Computed values

formula, space group, theory, atomic volume [A^3/atom], expt.
alpha-SeO2, -, r2SCAN+D3, 15, "volume 14.58 Å³/atom (139 K, diffraction)"
indium sulfide In6S7, No. 11, optB88-vdW, 24, volume 22.86 Å³/atom (diffraction)
silver indium telluride AgInTe2, No. 122, r2SCANh, 34, volume 33.02 Å³/atom (diffraction)